[HSE] CsCaHCl2 in P4/mmm: calculated electronic band gap = 4.68 eV
[r²SCAN] FeNi2P2 in C2/m, no spin: calculated electronic band gap = 0.00 eV
[r²SCAN] K2NaVO4 in P2_1/m: calculated electronic band gap = 4.35 eV
[vdW-DF3-opt2] InOI (indium oxyiodide) in Pca2_1: calculated electronic band gap = 0.67 eV
[r²SCAN+D4] Ti2O3(TeO3) in P2_1: calculated electronic band gap = 2.68 eV
[HSE] InBrF2 in C2/m: calculated electronic band gap = 3.99 eV
[r²SCAN+rVV10] PdSBrCl in P-1: calculated electronic band gap = 1.41 eV
[HSE] Cd3ZnSe4 in P-43m: calculated electronic band gap = 1.70 eV
[HSE] Sr3Sn2GeTe6 in Pm: calculated electronic band gap = 1.12 eV
[HSE] CaHF (calcium hydride fluoride) in F-43m: calculated electronic band gap = 6.18 eV
[HSE] Ba2HfSe4 in I4/mmm: calculated electronic band gap = 1.19 eV
[r²SCAN+rVV10] Na2Li2SeS in P-6m2: calculated electronic band gap = 3.48 eV
[HSE] CsHfIO6 in Imma: calculated electronic band gap = 2.68 eV
[HSE] LaAcBr4F2 in P-6m2: calculated electronic band gap = 5.04 eV
[r²SCAN] RhIr7 in Fm-3m: calculated electronic band gap = 0.00 eV
[HSE] ZnAlSbS in R3m: calculated electronic band gap = 0.66 eV
[GW (G0W0@r²SCAN)] Ra2BiNbO6 in I4/m, start: r²SCAN: calculated electronic band gap = 3.65 eV
[HSE] PbTe (lead telluride) in P6_3/mmc: calculated electronic band gap = 0.88 eV [experimental value: PbTe (phase not stated): band gap 0.32 eV (290 K, direct, at L point)]
[r²SCAN] MgPdZnGe in F-43m: calculated electronic band gap = 0.00 eV
[HSE] Cd3(BO3)As in P6_3/mmc: calculated electronic band gap = 0.00 eV
[HSE] LaHgO2F in Pnma: calculated electronic band gap = 4.17 eV
[r²SCAN+rVV10] BiOI (bismuth oxyiodide) in Pnma: calculated electronic band gap = 2.36 eV [experimental value: BiOI (P4/nmm): band gap 1.7 eV (powder, diffuse-reflectance absorption edge)]
[DD-RSH-CAM with spin-orbit coupling] Ga2SnI4 in C2/m: calculated electronic band gap = 1.83 eV
[HSE] AgCdPS4 in I-4: calculated electronic band gap = 3.16 eV
[r²SCAN] KNaTeO4 in Pmc2_1: calculated electronic band gap = 2.37 eV
[HSE] LuAgS2 in I41md: calculated electronic band gap = 1.89 eV
[HSE] CeZr2O6 in Immm: calculated electronic band gap = 3.76 eV
[HSE] CsRb2BiF6 in Pmmm: calculated electronic band gap = 5.71 eV
[r²SCAN] SrCaNi2P2 in P6_3/mmc: calculated electronic band gap = 0.00 eV
[DD-r²SCANH with spin-orbit coupling] La2SF4 in R-3m: calculated electronic band gap = 5.90 eV
[HSE] NaCaBi in P6_3/mmc: calculated electronic band gap = 0.00 eV
[r²SCAN] La3Au in P4/mmm: calculated electronic band gap = 0.00 eV